First-principles data

r2SCAN+rVV10 run on C13H15N3O5 (P-1, No. 2) finished: V/N = 8.9 Å3/atom
r2SCAN+rVV10 run on RbNaHfCl6 (P-31c, No. 163) finished: V/N = 30.9 Å3/atom
DFT (r2SCAN) run on NaGa(TeO3)2 (Pbca, No. 61) finished: V/N = 13.6 Å3/atom
r2SCAN+rVV10 run on CdS2O3·2H2O (P2_1/c, No. 14) finished: V/N = 11.3 Å3/atom; vs measured: volume = 11.69 Å³/atom (293 K, diffraction)
DFT (r2SCAN) run on HfV3In2C2 (P3m1) finished: V/N = 14.4 Å3/atom
r2SCAN+rVV10 run on TlCuOsCl6 (C2, No. 5) finished: V/N = 26.1 Å3/atom
r2SCAN+rVV10 run on C7H12N2O6 (P2_1, No. 4) finished: V/N = 8.7 Å3/atom
r2SCAN+rVV10 run on CsCdSbS3 (P21/m) finished: V/N = 31.2 Å3/atom